First-principles data

YScGe<sub>2</sub>O<sub>7</sub> (space group No. 5), -1.6% biaxial strain in the (001) plane; r2SCAN meta-GGA; energy difference ΔE with respect to the unstrained lattice: 4.241 meV atom⁻¹; ⟨σ<sub>∥</sub>⟩ (tension positive): -3.276 GPa
chalcopyrite CuAlSe<sub>2</sub>, +0.75% uniaxial strain along [110]; PET-OMat-S (machine-learned potential); wavenumber of the lowest-lying optical phonon at the Brillouin zone centre (negative if imaginary): 55.58 cm-1
BaPt<sub>2</sub>Zn<sub>3</sub> (space group No. 191); PET-MAD-S 1.6 (machine-learned potential); isotropic shear modulus μ (Hill approximation): 40.81 GPa; VRH-averaged elastic modulus E: 106.4 GPa; elastic tensor component C<sub>11</sub>: 120.5 GPa; elastic tensor component C<sub>12</sub>: 50.86 GPa; elastic tensor component C<sub>13</sub>: 85.45 GPa; elastic tensor component C<sub>33</sub>: 174.4 GPa
HfWO<sub>4</sub> (space group No. 65); GGA-PBEsol; cell volume per atom: 11.9 Å^3/atom
SiO<sub>2</sub> (space group No. 122); GGA-PBEsol; formation energy per atom: -2.86 eV atom⁻¹; vs measured: SiO2 (alpha quartz, P3121): formation enthalpy = -910.94 kJ/mol
Cu3In2ScO6 (space group C2/m); r2SCAN meta-GGA (remark: doubtful: differences from other cells or methods may come from unequal k-meshes, smearings or other settings); mean phonon thermal conductivity κ<sub>ph</sub> at a temperature of 300 K: 19.40 W m⁻¹ K⁻¹; average κ<sub>L</sub> at room temperature (isotopically pure): 19.73 W m⁻¹ K⁻¹
monoclinic ZrO<sub>2</sub>; r2SCAN meta-GGA (remark: doubtful: two programs disagree under PBEsol); highest zone-center phonon frequency of the computed cell: 747.8 cm-1
ordered Zr<sub>1.5</sub>Ti<sub>0.5</sub>N<sub>2</sub>O (space group No. 38); r2SCAN meta-GGA (remark: doubtful); m<sub>e</sub>*: 0.39 mₑ
CsHS (space group P21/m); GGA-PBEsol; ε(0): 13.0
ZrV3In2C2 (space group P3m1); MS2; calculated electronic band gap: 0.00 eV
ordered Ta<sub>0.5</sub>Nb<sub>0.5</sub>As<sub>0.25</sub>Sb<sub>0.75</sub> (space group No. 25); GGA-PBEsol; density of electronic states g(E) within roughly 0.2 eV on either side of the Fermi level: 0.231 states/eV per atom; isotropic shear modulus μ (Hill approximation): 67.87 GPa; VRH-averaged elastic modulus E: 177.1 GPa; Poisson's ratio (Voigt–Reuss–Hill average): 0.304; longitudinal sound velocity v<sub>l</sub> (polycrystalline): 4.831 km s⁻¹; isotropic aggregate V<sub>S</sub>: 2.562 km s⁻¹
GaAlN2 (space group P3m1), +1.2% biaxial strain in the (10-10) plane; HSE06 hybrid DFT; calculated E<sub>g</sub>^dir: 3.984 eV
TiTaMnIr (space group No. 216); MACE-MPA-0 (machine-learned potential); formation energy per atom: -0.55 eV atom⁻¹
LaVO4 (space group I41/a); GGA-PBEsol; cell volume per atom: 13.2 Å^3/atom; vs measured: LaVO4 (P21/c): volume = 13.91 Å³/atom (diffraction)
CaBi<sub>2</sub>SnO<sub>6</sub> (space group No. 146); MACE-MPA-0 (machine-learned potential); formation energy per atom: -1.88 eV atom⁻¹
Ta<sub>2</sub>TiNi<sub>6</sub>Al<sub>3</sub> (space group No. 71); GGA-PBEsol; compression modulus: 197 GPa